Calculated properties

With PBE+D3, we obtain for uvarovite (Ca$_{3}$Cr$_{2}$Si$_{3}$O$_{12}$) a mean atomic volume of 10.9 Å3/atom. In experiments on it, the volume is 10.79 Å³/atom (diffraction). With PET-OMATPES (a learned potential that was trained on r2SCAN), at its own relaxed structure and not DFT's, we obtain for orthorhombic RhGe a mean atomic volume of 15.1 Å3/atom. In the lab, it shows a volume of 15.01 Å³/atom (diffraction). With DFT-PBE, we obtain for tistarite (Ti$_{2}$O$_{3}$) a mean atomic volume of 10.5 Å3/atom. Measurements on it find a volume of 10.53 Å³/atom (diffraction). Calculations on SbSBr (space group Pnma) with r2SCAN+D3 yield a mean atomic volume of 26.9 Å3/atom. In the lab, it shows a volume of 26.01 Å³/atom (diffraction). With B3LYP, we obtain for Co2TiGa (space group Fm-3m) a mean atomic volume of 13.0 Å3/atom. Experiment gives it a volume of 12.47 Å³/atom (diffraction). Calculations on PbAlO(BO$_{3}$) (space group Pnma, #62) with rev-vdW-DF2 yield a mean atomic volume of 11.6 Å3/atom. Experiment gives it a volume of 11.33 Å³/atom (diffraction). Calculations on Heusler Ru2MnGa (space group Fm-3m) with r2SCAN+D4 yield a mean atomic volume of 13.1 Å3/atom. With r2SCAN+D4, we obtain for Cs$_{3}$As (space group P6$_{3}$cm, #185) a mean atomic volume of 47.2 Å3/atom. In experiments on it, the volume is 46.77 Å³/atom (293 K, diffraction). With BLYP, we obtain for 1:2 ordered perovskite Ba$_{3}$MgNb$_{2}$O$_{9}$ a mean atomic volume of 14.5 Å3/atom. In experiments on Ba3MgNb2O9 (P-3m1), the volume is 13.64 Å³/atom (diffraction). With rev-vdW-DF2, we obtain for BiCu$_{3}$S$_{3}$ (space group P2$_{1}$2$_{1}$2$_{1}$, #19) a mean atomic volume of 18.8 Å3/atom. Experimentally, BiCu3S3 (P212121) has a volume of 19.26 Å³/atom (diffraction). With LAK, we obtain for dolomite CaMg(CO$_{3}$)$_{2}$ a mean atomic volume of 10.7 Å3/atom. As measured, it has a volume of 10.69 Å³/atom (diffraction). With optB88-vdW, we obtain for Cs$_{2}$Hg$_{3}$S$_{4}$ (space group Ibam, #72) a mean atomic volume of 29.9 Å3/atom. As measured, Cs2Hg3S4 (Ibam) has a volume of 29.19 Å³/atom (293 K, diffraction).